Calculated properties

When tetragonal Sr3HfTi2O9 (space group No. 123) is calculated with LAK, the hole eff. mass (directional harmonic avg.) is 1.293 mₑ.

We ran DFT (PBEsol) on a freestanding sheet of Mo2GeO2 and found that its average nearest-neighbor distance is 1.979 Å, its height difference Δz between the highest and lowest atoms is 5.718 Å, its lattice parameter along the a axis is 3.216 Å and its ⟨d_NN⟩ (Mo site, 2-fold coordination) is 1.838 Å.

We ran DFT (PBEsol) on rhombohedral Mn2Fe4CdPb (space group No. 166) (remark: doubtful: it includes the strain energy of another functional's geometry) and found that its enthalpy of formation is 0.47 eV atom⁻¹.

We ran r²SCAN+D3(BJ) on Au2Ag (space group P63/mmc) and found that its D(E) averaged from about 0.2 eV below to about 0.2 eV above E_F is 0.236 states/eV per atom.

When a freestanding sheet of WMoS4 is calculated with DFT (PBE), the EA is 4.14 eV.

When unstrained CuCl (P63mc) is measured, the volume is 21.25 Å³/atom (diffraction). We ran PET-OMat-S (machine-learned potential) on wurtzite copper monochloride (ε_biax = +1.5% in the (0001) plane) and found that its cell volume per atom is 20.0 Å^3/atom.

We ran PBE+D2 on orthorhombic SnSiS2F2 (space group No. 31) (remark: doubtful: it includes the strain energy of another functional's geometry) and found that its enthalpy of formation is -1.44 eV atom⁻¹.

When orthorhombic PtNi3 (space group No. 47) is calculated with DFT (PBEsol), the D(E) averaged from about 0.2 eV below to about 0.2 eV above E_F is 1.554 states/eV per atom, the spin polarization near the Fermi level is -71.35 % and the max. atomic spin moment m_s is 0.734 μ_B.

We ran PET-OMAD-S+D3(BJ) (machine-learned potential) on cubic HfPtSi (space group No. 216) (under uniaxial strain of +1% in the [001] direction) and found that its strain-induced change in total energy is 0.820 meV/atom and its uniaxial stress σ (positive in tension) is 1.448 GPa.

In the lab, BN (hexagonal (layered), P63/mmc) shows a smallest direct gap of 6.42 eV (film, 300 K, photocurrent excitation spectroscopy). When hexagonal boron nitride (space group No. 187) (ε_biax = +3% in the (0001) plane) is calculated with HSE06 hybrid DFT, the computed minimum direct band gap is 5.564 eV.

When CdSiNCl (space group P3m1) is calculated with DFT-LDA, the D(E) averaged from about 0.2 eV below to about 0.2 eV above E_F is 0.288 states/eV per atom.

We ran DFT (PBE) on orthorhombic Sr3Co2Ga6 (space group No. 71) and found that its max. atomic spin moment m_s is 0.630 μ_B.

When tetragonal LaRh2InBi (space group No. 107) is calculated with LAK, the D(E) averaged from about 0.2 eV below to about 0.2 eV above E_F is 0.588 states/eV per atom.

When Mg3PdCu8 (space group P-4m2) is calculated with EAM (force field), the stiffness matrix element C44 is 45.44 GPa.

We ran DFT (PBEsol) on AgCuO4 (space group Amm2) (at 2.5 GPa) and found that its D(E) averaged from about 0.2 eV below to about 0.2 eV above E_F is 0.709 states/eV per atom.

We ran DFT (PBEsol) on Cs4PtPdF12 (space group R-3m) (remark: doubtful: it includes the strain energy of another functional's geometry) and found that its enthalpy of formation is -2.17 eV atom⁻¹.

We ran r2SCAN meta-GGA on Sr2HfTiO6 (space group Amm2) (+1.5% biaxial strain in the (001) plane) and found that its lattice parameter along the a axis is 8.070 Å, its length of lattice vector b is 5.810 Å, its lattice parameter c is 5.707 Å, its crystal density is 6.176 g/cm^3, its average nearest-neighbor distance is 2.087 Å and its longest Ti bond length in the first coordination shell is 1.947 Å.

When monoclinic MgSbF5 (space group No. 14) (ε_biax = +0.8% in the (010) plane) is calculated with DFT (PBE), the cell volume per atom is 14.6 Å^3/atom.

When hexagonal WC (space group P-6m2) (-3% biaxial strain in the (0001) plane) is calculated with PET-OMat-S (machine-learned potential), the strain-induced change in total energy is 52.78 meV/atom and the ⟨σ_∥⟩ (tension positive) is -28.06 GPa.

When rhombohedral HfSiC2 (space group No. 160) is calculated with DFT (PBEsol), the computed minimum direct band gap is 0.947 eV.

When hexagonal RhCu (space group No. 187) (ε_biax = -1% in the (0001) plane) is calculated with SCAN, the cell volume per atom is 12.5 Å^3/atom.

When orthorhombic Ca3SiSe (space group No. 74) (ε_biax = -1% in the (001) plane) is calculated with DFT (PBEsol), the lowest ω_opt(Γ) (< 0 if imaginary) is -66.59 cm^-1.

When hexagonal indium mononitride (biaxially strained by +3% in the (0001) plane, cell otherwise fixed) is calculated with MACE-MPA-0 (machine-learned potential), the lowest ω_opt(Γ) (< 0 if imaginary) is 93.49 cm^-1.

We ran GFN1-xTB (tight binding) on monoclinic In2GaAlN4 (space group No. 6) (+1.8% shear deformation between [001] and [010]) and found that its strain-induced change in total energy is 0.567 meV/atom and its shear stress is 0.687 GPa.